Al₃BN₄ (P4̄3m, cubic), pressure: 6 GPa by DFT (PBEsol) -> low-frequency dielectric constant 9.6
spinel zinc gallate, uniaxial strain ∥ [111]: -0.5% by DFT (r2SCAN) -> low-frequency dielectric constant 10.5; vs experimental value: unstrained ZnGa2O4 (Fd-3m): static permittivity 10.5 (microwave Hakki-Coleman resonator)
SnTiSi2O7 (C2) by DFT (PBEsol) -> low-frequency dielectric constant 36.9
magnesium silicon arsenide (MgSiAs₂) (Pna2₁, orthorhombic) by DFT (PBEsol) -> low-frequency dielectric constant 12.4
monoclinic scandia, uniaxial strain ∥ [001]: -0.75% by DFT (PBEsol) -> low-frequency dielectric constant 24.2; vs experimental value: unstrained Sc2O3 (bixbyite, Ia-3): static permittivity 14
NaHCl₂ (Pnnm, orthorhombic) by DFT (r2SCAN) -> low-frequency dielectric constant 11.3
MgHgSi2P4 (I-4) by DFT (PBEsol) -> low-frequency dielectric constant 13.9
InGaOSe₂ (Cc, monoclinic) by DFT (r2SCAN) (remark: doubtful: it relaxed to a cell whose proportions differ from the given one's by over 8%) -> low-frequency dielectric constant 11.0
scheelite-type lutetium orthovanadate (I4₁/a, tetragonal), ε_biax = +1% in the (110) plane, all other strains zero by DFT (PBEsol) -> low-frequency dielectric constant 17.6
CsRbLi₂Se₂ (P4mm, tetragonal) by DFT (PBEsol) -> low-frequency dielectric constant 8.9
spinel germanium nitride, uniaxial strain ∥ [111]: +1.5% by DFT (r2SCAN) -> low-frequency dielectric constant 15.1; vs experimental value: Ge3N4 (amorphous): static permittivity 8 (CVD film)
Pb₂SrS₃ (P3̄m1, trigonal) by DFT (PBEsol) (remark: doubtful) -> low-frequency dielectric constant 42.3